Simulation summary

| compound | symmetry | theory | remark | result | measured |
|---|---|---|---|---|---|
| In3Pd2Ni | P-3m1, no. 164 | HSE12s | - | elastic stiffness constant C33 220.5 GPa; elastic stiffness constant C44 28.89 GPa; Poisson's ratio (Voigt–Reuss–Hill average) 0.373; longitudinal acoustic velocity (polycrystalline average) 4.189 km s⁻¹; isotropic aggregate VS 1.882 km s⁻¹; elastic-constant Debye temperature TD 247.4 K | - |
| RhCaN | P4_2/mmc, no. 131 | HSE06 hybrid DFT | - | elastic stiffness constant C33 89.47 GPa; elastic stiffness constant C44 38.62 GPa; Poisson's ratio (Voigt–Reuss–Hill average) 0.283; longitudinal acoustic velocity (polycrystalline average) 5.889 km s⁻¹; isotropic aggregate VS 3.239 km s⁻¹; elastic-constant Debye temperature TD 424.1 K | - |
| KAuI2 | P63/mmc | GGA-PBEsol | - | elastic stiffness constant C33 19.15 GPa; elastic stiffness constant C44 0.52 GPa; Poisson's ratio (Voigt–Reuss–Hill average) 0.428; longitudinal acoustic velocity (polycrystalline average) 1.540 km s⁻¹; isotropic aggregate VS 0.545 km s⁻¹; elastic-constant Debye temperature TD 48.71 K | - |
| Cu6MoNb | P4/mmm, no. 123 | GGA-PBEsol | - | elastic stiffness constant C33 214.6 GPa; elastic stiffness constant C44 119.9 GPa; Poisson's ratio (Voigt–Reuss–Hill average) 0.362; longitudinal acoustic velocity (polycrystalline average) 5.380 km s⁻¹; isotropic aggregate VS 2.501 km s⁻¹; elastic-constant Debye temperature TD 359.8 K | - |
| GaIrCaBa | R3m, no. 160 | GGA-PBEsol | - | elastic stiffness constant C33 21.66 GPa; elastic stiffness constant C44 4.63 GPa; direction-averaged Drude plasma frequency 2.277 eV; basal-plane Drude plasma energy ħω_p 2.295 eV; unscreened plasma frequency along c 2.240 eV; mean ρ0 × λ over crystal directions 33.52 10⁻¹⁶ Ω m² | - |
| Ta2Mg3O8 | R-3m, no. 166 | GGA-PBEsol | - | elastic stiffness constant C33 224.0 GPa; elastic stiffness constant C44 53.45 GPa; Poisson's ratio (Voigt–Reuss–Hill average) 0.289; longitudinal acoustic velocity (polycrystalline average) 5.691 km s⁻¹; isotropic aggregate VS 3.098 km s⁻¹; elastic-constant Debye temperature TD 449.8 K | - |
| LaScNi2Al2 | P-3m1 | GGA-PBEsol | - | elastic stiffness constant C33 103.7 GPa; elastic stiffness constant C44 6.95 GPa; direction-averaged Drude plasma frequency 3.325 eV; basal-plane Drude plasma energy ħω_p 3.535 eV; unscreened plasma frequency along c 2.858 eV; mean ρ0 × λ over crystal directions 17.00 10⁻¹⁶ Ω m² | - |
| SrAlN | P4/nmm | GGA-PBEsol | - | elastic stiffness constant C33 185.7 GPa; elastic stiffness constant C44 38.76 GPa; Poisson's ratio (Voigt–Reuss–Hill average) 0.256; longitudinal acoustic velocity (polycrystalline average) 5.717 km s⁻¹; isotropic aggregate VS 3.276 km s⁻¹; elastic-constant Debye temperature TD 411.6 K | - |
| InNaLi2Cl6 | R3, no. 146 | GGA-PBEsol | - | elastic stiffness constant C33 44.61 GPa; elastic stiffness constant C44 11.60 GPa; Poisson's ratio (Voigt–Reuss–Hill average) 0.304; longitudinal acoustic velocity (polycrystalline average) 3.900 km s⁻¹; isotropic aggregate VS 2.070 km s⁻¹; elastic-constant Debye temperature TD 247.0 K | - |
| W2Ta5 | R-3m, no. 166 | GGA-PBEsol | - | elastic stiffness constant C33 379.9 GPa; elastic stiffness constant C44 77.47 GPa; Poisson's ratio (Voigt–Reuss–Hill average) 0.346; longitudinal acoustic velocity (polycrystalline average) 4.406 km s⁻¹; isotropic aggregate VS 2.140 km s⁻¹; elastic-constant Debye temperature TD 278.5 K | - |
| RbLi2InBr6 | R-3 | GGA-PBEsol | - | elastic stiffness constant C33 19.48 GPa; elastic stiffness constant C44 4.49 GPa; highest Γ-point phonon frequency of the simulation cell 280.9 cm⁻¹; Poisson's ratio (Voigt–Reuss–Hill average) 0.276; longitudinal acoustic velocity (polycrystalline average) 2.509 km s⁻¹; isotropic aggregate VS 1.396 km s⁻¹ | - |
| Fe2SnGe | P4/mmm | r2SCAN meta-GGA | - | elastic stiffness constant C33 318.6 GPa; elastic stiffness constant C44 25.31 GPa; Poisson's ratio (Voigt–Reuss–Hill average) 0.378; longitudinal acoustic velocity (polycrystalline average) 5.088 km s⁻¹; isotropic aggregate VS 2.251 km s⁻¹; elastic-constant Debye temperature TD 319.0 K | - |
| Zn5S4Te | I-4, no. 82 | DFT-LDA | - | elastic stiffness constant C33 107.2 GPa; elastic stiffness constant C44 47.40 GPa; Poisson's ratio (Voigt–Reuss–Hill average) 0.308; longitudinal acoustic velocity (polycrystalline average) 5.104 km s⁻¹; isotropic aggregate VS 2.689 km s⁻¹; elastic-constant Debye temperature TD 328.7 K | - |
| AgMgSr4 | P4/mmm, no. 123 | GGA-PBEsol | - | elastic stiffness constant C33 29.20 GPa; elastic stiffness constant C44 13.93 GPa; direction-averaged Drude plasma frequency 3.487 eV; basal-plane Drude plasma energy ħω_p 3.588 eV; unscreened plasma frequency along c 3.276 eV; mean ρ0 × λ over crystal directions 18.95 10⁻¹⁶ Ω m² | - |
| AlW2 | I4/mcm, no. 140 | GGA-PBEsol | - | elastic stiffness constant C33 410.3 GPa; elastic stiffness constant C44 122.7 GPa; Poisson's ratio (Voigt–Reuss–Hill average) 0.302; longitudinal acoustic velocity (polycrystalline average) 5.215 km s⁻¹; isotropic aggregate VS 2.780 km s⁻¹; elastic-constant Debye temperature TD 373.9 K | - |
| Ag3Te2 | P4mm, no. 99 | GGA-PBEsol | - | elastic stiffness constant C33 84.99 GPa; elastic stiffness constant C44 7.68 GPa; direction-averaged Drude plasma frequency 3.576 eV; basal-plane Drude plasma energy ħω_p 3.799 eV; unscreened plasma frequency along c 3.083 eV; mean ρ0 × λ over crystal directions 22.26 10⁻¹⁶ Ω m² | - |
| Ru2SrAs2 | I4/mmm, no. 139 | GGA-PBEsol | - | elastic stiffness constant C33 63.55 GPa; elastic stiffness constant C44 42.40 GPa; Poisson's ratio (Voigt–Reuss–Hill average) 0.253; longitudinal acoustic velocity (polycrystalline average) 4.351 km s⁻¹; isotropic aggregate VS 2.501 km s⁻¹; elastic-constant Debye temperature TD 309.4 K | Debye temperature 271 K (ThCr2Si2-type tetragonal, ceramic, calorimetric, low-temperature heat capacity) |
| Pd3Sc2Ca | P4/mmm, no. 123 | GGA-PBEsol | - | elastic stiffness constant C33 132.3 GPa; elastic stiffness constant C44 34.96 GPa; Poisson's ratio (Voigt–Reuss–Hill average) 0.348; longitudinal acoustic velocity (polycrystalline average) 4.431 km s⁻¹; isotropic aggregate VS 2.138 km s⁻¹; elastic-constant Debye temperature TD 269.8 K | - |
| CuLuO2 | R-3m, no. 166 | BLYP | - | elastic stiffness constant C33 271.0 GPa; elastic stiffness constant C44 17.57 GPa; Poisson's ratio (Voigt–Reuss–Hill average) 0.346 | - |
| Ta4Au | I4/m | HSE06 hybrid DFT | - | elastic stiffness constant C33 264.6 GPa; elastic stiffness constant C44 71.77 GPa; Poisson's ratio (Voigt–Reuss–Hill average) 0.364; longitudinal acoustic velocity (polycrystalline average) 4.084 km s⁻¹; isotropic aggregate VS 1.887 km s⁻¹; elastic-constant Debye temperature TD 242.0 K | - |
| K3HCl2 | P-3m1, no. 164 | GGA-PBEsol | - | elastic stiffness constant C33 26.52 GPa; elastic stiffness constant C44 12.55 GPa; Poisson's ratio (Voigt–Reuss–Hill average) 0.259; longitudinal acoustic velocity (polycrystalline average) 3.906 km s⁻¹; isotropic aggregate VS 2.227 km s⁻¹; elastic-constant Debye temperature TD 243.0 K | - |
| Ti3Zr3Ge2Si | P-62m, no. 189 | GGA-PBEsol | - | elastic stiffness constant C33 194.5 GPa; elastic stiffness constant C44 104.9 GPa; Poisson's ratio (Voigt–Reuss–Hill average) 0.251; longitudinal acoustic velocity (polycrystalline average) 6.407 km s⁻¹; isotropic aggregate VS 3.696 km s⁻¹; elastic-constant Debye temperature TD 470.7 K | - |
| sodium aluminum iodide | I-4, no. 82 | HSE06 hybrid DFT | - | elastic stiffness constant C33 4.44 GPa; elastic stiffness constant C44 1.59 GPa; Poisson's ratio (Voigt–Reuss–Hill average) 0.354; longitudinal acoustic velocity (polycrystalline average) 1.193 km s⁻¹; isotropic aggregate VS 0.567 km s⁻¹; elastic-constant Debye temperature TD 51.49 K | - |
| YCaNaF6 | P3, no. 143 | GGA-PBEsol | - | elastic stiffness constant C33 152.7 GPa; elastic stiffness constant C44 48.07 GPa; Poisson's ratio (Voigt–Reuss–Hill average) 0.272; longitudinal acoustic velocity (polycrystalline average) 5.983 km s⁻¹; isotropic aggregate VS 3.346 km s⁻¹; elastic-constant Debye temperature TD 483.8 K | - |
| CsGeAs | P3m1 | GGA-PBEsol | - | elastic stiffness constant C33 49.07 GPa; elastic stiffness constant C44 23.72 GPa; Poisson's ratio (Voigt–Reuss–Hill average) 0.263; longitudinal acoustic velocity (polycrystalline average) 3.336 km s⁻¹; isotropic aggregate VS 1.891 km s⁻¹; elastic-constant Debye temperature TD 201.3 K | - |
| InCsS2 | R-3m, no. 166 | GGA-PBEsol | - | elastic stiffness constant C33 90.68 GPa; elastic stiffness constant C44 23.12 GPa; Poisson's ratio (Voigt–Reuss–Hill average) 0.296; longitudinal acoustic velocity (polycrystalline average) 3.930 km s⁻¹; isotropic aggregate VS 2.114 km s⁻¹; elastic-constant Debye temperature TD 236.3 K | - |
| La2RhZnC | P4/mmm | HSE06 hybrid DFT | - | elastic stiffness constant C33 301.2 GPa; elastic stiffness constant C44 30.97 GPa; Poisson's ratio (Voigt–Reuss–Hill average) 0.303; longitudinal acoustic velocity (polycrystalline average) 4.595 km s⁻¹; isotropic aggregate VS 2.443 km s⁻¹; elastic-constant Debye temperature TD 289.3 K | - |
| Mo4WNb3 | P4/mmm, no. 123 | GGA-PBEsol | - | elastic stiffness constant C33 424.4 GPa; elastic stiffness constant C44 76.03 GPa; Poisson's ratio (Voigt–Reuss–Hill average) 0.326; longitudinal acoustic velocity (polycrystalline average) 5.883 km s⁻¹; isotropic aggregate VS 2.988 km s⁻¹; elastic-constant Debye temperature TD 394.9 K | - |
| BiInPd | P6_3mc, no. 186 | HSE06 hybrid DFT | - | elastic stiffness constant C33 92.54 GPa; elastic stiffness constant C44 15.07 GPa; Poisson's ratio (Voigt–Reuss–Hill average) 0.398; longitudinal acoustic velocity (polycrystalline average) 2.961 km s⁻¹; isotropic aggregate VS 1.219 km s⁻¹; elastic-constant Debye temperature TD 141.9 K | - |
| Zn2PBr | I-42d, no. 122 | GGA-PBEsol | - | elastic stiffness constant C33 74.43 GPa; elastic stiffness constant C44 25.02 GPa; Poisson's ratio (Voigt–Reuss–Hill average) 0.324; longitudinal acoustic velocity (polycrystalline average) 4.090 km s⁻¹; isotropic aggregate VS 2.086 km s⁻¹; elastic-constant Debye temperature TD 245.1 K | - |
| Cu2Ag3V | P4/mmm, no. 123 | GGA-PBEsol | not the ground state; doubtful | elastic stiffness constant C33 183.3 GPa; elastic stiffness constant C44 73.84 GPa; direction-averaged Drude plasma frequency 5.066 eV; basal-plane Drude plasma energy ħω_p 5.441 eV; unscreened plasma frequency along c 4.215 eV; mean ρ0 × λ over crystal directions 9.742 10⁻¹⁶ Ω m² | - |
| Ti3AsN2 | P6_3/mmc, no. 194 | GGA-PBEsol | - | elastic stiffness constant C33 352.0 GPa; elastic stiffness constant C44 151.9 GPa; Poisson's ratio (Voigt–Reuss–Hill average) 0.267; longitudinal acoustic velocity (polycrystalline average) 7.940 km s⁻¹; isotropic aggregate VS 4.474 km s⁻¹; elastic-constant Debye temperature TD 658.4 K | - |